Simulation summary

Calculations on Ga$_3$Al$_5$N$_8$ (P$\bar{4}$) with PET-OMat-S (machine-learned potential) yield a mean atomic volume of 11 Å^3/atom. In experiments on HgCr2S4 (Fd-3m), the ordered moment is 2.7 μB (for Cr, 1.5 K, neutron powder diffraction). With r2SCAN meta-GGA, we obtain for HgCr2S4 (Fd-3m) a max. atomic spin moment m$_s$ of 3.031 μ_B.